{"formula": "tetragonal SrFe2As2", "sg": "I4/mmm", "xc": "vdW-DF2", "remark": "in its own antiferromagnetic order", "net moment [μB per atom]": 0.0}
{"formula": "MoI2", "sg": "Cmce", "xc": "r²SCAN-L", "net moment [μB per atom]": 0.0}
{"formula": "cubic GdB6", "sg": "Pm-3m", "xc": "revPBE+D3", "remark": "in its own antiferromagnetic order", "net moment [μB per atom]": 0.0}
{"formula": "C15 ScNi2", "xc": "rVV10", "net moment [μB per atom]": 0.0}
{"formula": "hexagonal PbTaSe2", "sg": "P-6m2", "xc": "PBE", "net moment [μB per atom]": 0.0}
{"formula": "Co3Sn2S2", "sg": "R-3m", "observed": "saturation moment per atom 0.1329 μB (shandite, magnetometry)", "xc": "AM05", "net moment [μB per atom]": 0.1}
{"formula": "D022 VNi3", "sg": "I4/mmm", "xc": "PBE+D3", "net moment [μB per atom]": 0.0}
{"formula": "Heusler Co2MnSi", "observed": "saturation moment per atom 1.23 μB (L2_1 Heusler)", "xc": "r²SCAN0", "remark": "in its own antiferromagnetic order", "net moment [μB per atom]": 0.0}
{"formula": "β-MnS", "sg": "F-43m", "xc": "vdW-DF3-opt2", "remark": "in its own antiferromagnetic order", "net moment [μB per atom]": 0.0}
{"formula": "hexagonal Sc3In", "observed": "saturation moment per atom 0.045 μB (hexagonal)", "xc": "LAK", "net moment [μB per atom]": 0.5}
{"formula": "C15 TaV2", "sg": "Fd-3m", "xc": "optB86b-vdW", "net moment [μB per atom]": 0.0}
{"formula": "alpha-Li2IrO3", "xc": "revPBE", "net moment [μB per atom]": 0.0}
{"formula": "tolbachite (CuCl2)", "xc": "r²SCAN+D3", "remark": "in its own antiferromagnetic order", "net moment [μB per atom]": 0.0}
{"formula": "rutile RuO2", "xc": "HSEsol", "remark": "in its own antiferromagnetic order", "net moment [μB per atom]": 0.0}
{"formula": "tetragonal La3Si2", "sg": "P4/mbm", "xc": "r2SCAN", "net moment [μB per atom]": 0.1}
{"formula": "orthorhombic Cr3B4", "sg": "Immm", "xc": "r2SCAN", "remark": "in its own antiferromagnetic order", "net moment [μB per atom]": 0.0}
{"formula": "Be3Mn4Si3O12S", "sg": "P-43n", "xc": "AM05", "remark": "in its own antiferromagnetic order", "net moment [μB per atom]": 0.0}
{"formula": "hexagonal Mo5Ge3", "sg": "P6_3/mcm", "xc": "PBEsol", "net moment [μB per atom]": 0.0}
{"formula": "ilmenite CoTiO3", "xc": "vdW-DF3-opt2", "remark": "in its own antiferromagnetic order", "net moment [μB per atom]": 0.0}
{"formula": "hexagonal HoMnO3", "sg": "P6_3cm", "xc": "vdW-DF3-opt2", "remark": "in its own antiferromagnetic order; 4f moments left out", "net moment [μB per atom]": 0.0}
{"formula": "La3Ni", "sg": "Pnma", "xc": "r²SCANh", "net moment [μB per atom]": 0.3}
{"formula": "hexagonal Sc2Al", "sg": "P6_3/mmc", "xc": "r²SCAN0", "net moment [μB per atom]": 0.3}
{"formula": "rock-salt EuSe", "sg": "Fm-3m", "observed": "saturation moment per atom 3.35 μB (powder, saturation magnetization extrapolated to 0 K)", "xc": "vdW-DF-cx", "net moment [μB per atom]": 3.5}
{"formula": "millerite (NiS)", "sg": "R3m", "xc": "r²SCAN-L", "net moment [μB per atom]": 0.0}
{"formula": "barringerite (Fe2P)", "observed": "net moment 0.98 μB/atom (by magnetisation measurements, on a single crystal)", "xc": "r²SCAN+D4", "net moment [μB per atom]": 1.0}
{"formula": "tetragonal Pb2MnO4", "sg": "P-42_1c", "xc": "rev-vdW-DF2", "remark": "in its own antiferromagnetic order", "net moment [μB per atom]": 0.0}
{"formula": "eta-Ti4Ni2O", "xc": "LDA", "net moment [μB per atom]": 0.0}
{"formula": "AlB2-type MnB2", "sg": "P6/mmm", "observed": "saturation moment per atom 0.0633 μB (AlB2 type)", "xc": "r²SCAN+rVV10", "remark": "in its own antiferromagnetic order", "net moment [μB per atom]": 0.0}
{"formula": "tetragonal Na2Ti2As2O", "sg": "I4/mmm", "xc": "PBE0", "remark": "in its own antiferromagnetic order", "net moment [μB per atom]": 0.0}
{"formula": "orthorhombic EuBiW2O9", "sg": "Pnma", "xc": "PBE0", "net moment [μB per atom]": 0.5}
{"formula": "cubic HfRh", "sg": "Pm-3m", "xc": "HSEsol", "net moment [μB per atom]": 0.2}
{"formula": "alpha-MnSO4", "xc": "PBE+D3", "remark": "D3 may have made this false; in its own antiferromagnetic order", "net moment [μB per atom]": 0.0}